- zinc-blende InP [F-43m], -2% biaxial strain in the (001) plane: DFT (PBE) hole effective mass (harmonic mean over directions) 0.097 mₑ, strain energy per atom 5.810 meV/atom, mean biaxial stress (tension positive) -1.791 GPa [expt.: unstrained InP (sphalerite, F-43m): hole mass 0.4 m_e]
- monoclinic CoPt$_7$Ni$_6$ [C2/m], +1.5% uniaxial strain along [001], other dimensions held: DFT-LDA density of states N(E) averaged over approximately E$_F$ ± 0.4 eV 1.519 states/eV per atom, degree of spin polarisation around E$_F$ -27.91 %, maximum site-projected spin moment 1.802 Bohr magnetons, strain energy per atom 3.148 meV/atom, σ$_{uniaxial}$ (tensile > 0) 5.633 GPa
- FeCoGeSi [P21]: rSCAN magnetic moment 0.3 Bohr magnetons per atom
- CdI2-type titanium ditelluride, on the lattice of HfTe2: PBE+D3(BJ) (remark: doubtful) c-axis resistivity scaling figure of merit (ρ$_{0λ}$) 52.60 10⁻¹⁶ Ω m²
- hexagonal IrAl$_3$ [P$\bar{6}$m2]: PET-OMAD-S (machine-learned potential) elastic Debye temperature θ$_D$ 296.4 K
- trigonal Cu$_2$AlGaO$_4$ [P312]: PBE+D3 (remark: doubtful: it includes the strain energy of another functional's geometry) enthalpy of formation -1.7 eV/atom
- trigonal ScGe$_2$InTe$_5$ [P3m1]: DFT-LDA (remark: doubtful) density of states N(E) averaged over approximately E$_F$ ± 0.2 eV 0.162 states/eV per atom
- 3R-MoSSe [R3m]: r2SCAN+D3(BJ) calculated band gap E$_g$ 0.9 eV [expt.: MoSSe (Janus 1H monolayer, P3m1): optical gap 1.75 eV (monolayer, 77 K, photoluminescence)]